Q: What does PET-OMAD-S (machine-learned potential) give for TiNb5Al2C4 (P3m1)?
A: The E_f is -0.65 eV atom⁻¹.

Task: estimate the DFT-HSE06 result for Ta3TiV2C6 (P3m1).
Answer: E_f -0.70 eV atom⁻¹

Task: estimate the DFT-HSE06 result for LaRh2Zn4 (I4/mmm).
Answer: bulk modulus B0 117 GPa

Task: estimate the LDA+SOC result for YAl2Si2 (C2/m).
Answer: computed band gap Eg 0.00 eV
When YAl2Si2 (CaAl2Si2 type, P-3m1) is measured, the band gap is 0 eV (a metal, no gap).

Q: What does DFT-PBEsol give for BaAl5 (P6/mmm)?
A: The electrical resistivity at 300 K is 21.9 μΩ-cm.

Q: What does DFT (LDA) give for AuTlBr4 (C2/m) (-2.25% biaxial strain in the (010) plane, other dimensions held) (remark: doubtful: differences from other cells or methods may come from unequal k-meshes, smearings or other settings)?
A: The frequency of the lowest Γ-point optical mode (negative values denote imaginary frequencies) is 40.77 cm^-1.

Q: What does HISS give for Mg2Zn3CdSe4Te2 (Cm)?
A: The V/N is 26.8 Å³/atom.

Q: What does HSE12 give for ordered Ge0.125Si0.875C (F-43m) (on the lattice of SnSi7C8)?
A: The computed band gap Eg is 2.60 eV.

Q: What does r2SCANh give for GeSe (Pmn21)?
A: The computed smallest valence-to-conduction band gap at the same k-point is 1.167 eV.
As measured, GeSe (Pnma) has a smallest direct gap of 1.15 eV (single crystal, room-temperature absorption).

Task: estimate the G0W0+BSE result for K2GeBr4 (C2/m) (on the lattice of K2SnBr4).
Answer: binding energy of the first direct exciton 0.679 eV and n_BSE(589 nm) 2.064

Task: estimate the DFT-r2SCAN result for B20 RuGe (+0.5% uniaxial strain along [110]).
Answer: strain energy per atom 0.271 meV/atom and uniaxial stress (tension positive) 1.207 GPa

Task: estimate the MACE-MPA-0 (machine-learned potential) result for Ca2Au3Si (R-3m).
Answer: C44 20.60 GPa, Poisson's ratio (Hill) 0.352, vL (polycrystal) 3.338 km s⁻¹, polycrystalline transverse sound velocity 1.595 km s⁻¹ and Debye temperature (elastic) 195.0 K